Co₆GeSi₅ (Pmm2, No. 25), -0.75% strain applied along the [001] axis by PBE -> N(E) within ~0.4 eV of E_F 0.627 states/eV per atom, spin polarisation near the Fermi level -6.87 %, largest atomic spin magnetic moment 0.479 μ_B
Nb by RPBE -> average volume per atom 18.4 Å^3/atom [experimental value: volume 17.98 Å³/atom (diffraction)]